Formula; Symmetry; System; lab value; Method; Remark; net spin moment [Bohr magnetons per atom]
HfAl₂Mn₃; P4/mmm, no. 123; +1.8% [100]/[001] shear strain; -; DFT (LDA); -; 0.90
FeCuAl; P4/nmm, no. 129; -; -; hybrid DFT (HSE06); -; 0.88
Ti₃AuN; Pm3̄m, no. 221; +3% biaxial strain in (001), no Poisson relaxation; -; DFT (r2SCAN); -; 0.22
MnSi2; P4/mmm; -; -; DFT (r2SCAN); -; 0.25
Mn₃Si₂Al; Cmmm, no. 65; in the unit cell of Mn₃Ga₂Al; -; r2SCAN+rVV10; -; 1.30
Heusler NbCo₂Al; Fm3̄m, no. 225; -; saturation moment per atom 0.3375 μB; DFT (LDA); -; 0.45
CaFeOS; Cmc2₁, no. 36; -; -; r2SCAN+rVV10; -; 0.00
rutile VO₂; -; at p = 2.5 GPa; -; DFT (PBEsol); -; 0.33
MnFeInGa; Pmmm, no. 47; -; -; hybrid DFT (HSE06); -; 1.67
MoRhNi; P6₃/mmc, no. 194; -; -; TASK; -; 0.36
Sc₃CoIn₂; P4/mmm, no. 123; -; -; WC; -; 0.06
TiVS4; P2/m; -; -; DFT (r2SCAN); -; 0.17
Mn₂FePt₉; P3̄m1, no. 164; -; -; optB88-vdW; -; 1.06
EuIr₃B₂; P6/mmm, no. 191; -; -; DFT (PBEsol); -; 1.11
CrAlSe3; Cmc21; -; -; HLE17; -; 0.60
MnSnS₄; P2/m, no. 10; +1.5% [010]/[001] shear strain; -; rVV10; -; 0.47
CoPtCu; Imm2, no. 44; -; -; WC; -; 0.72
VBiTe; Pmn21; -; -; r2SCAN+rVV10; not the ground state; 0.80
quaternary Heusler MnCoNiSn; F4̄3m, no. 216; -; saturation moment per atom 1.2 μB (5 K, magnetisation isotherm to 50 kOe); hybrid DFT (HSE06); -; 1.52
Fe₂InB₂; Cmmm, no. 65; in the unit cell of Fe₂AlB₂; -; DFT (r2SCAN); -; 0.58
VAg₃; Pm3̄m, no. 221; in the unit cell of VPd₃; -; DFT (r2SCAN); -; 0.90
CrCoNi2; P4/mmm; on the lattice of CrCoPt2; -; DFT (PBEsol); doubtful; 0.30
MnSb₂; I4/mcm, no. 140; -; -; DFT (r2SCAN); -; 1.14
Ag₂FeVS₄; Amm2, no. 38; in the unit cell of Ag₂FeSnS₄; -; DFT (r2SCAN); -; 0.16
Zr₂FeRh; Cmmm, no. 65; -; -; hybrid DFT (HSE06); -; 0.42
PrCrO₃; R3̄c, no. 167; -; -; DFT (r2SCAN); -; 1.00
TiTa2Mn3; P4/mmm; -; -; DFT (r2SCAN); -; 0.09
LaPdMnGe₂; I4̄m2, no. 119; -; -; hybrid DFT (HSE06); -; 0.89
NaMnCl3; R-3; -3% biaxial strain in the (11-20) plane; -; r2SCAN+rVV10; -; 1.00
MoNiCuAl; F-43m; -; -; DFT (PBEsol); -; 0.19
Co4NiPd3Si4; I-42m; on the lattice of Pt4NiPd3Si4; -; hybrid DFT (HSE06); -; 0.49
MnCoPtNi; Pmmm, no. 47; under biaxial strain of +1.5% in the (001) plane; -; DFT (PBEsol); -; 1.11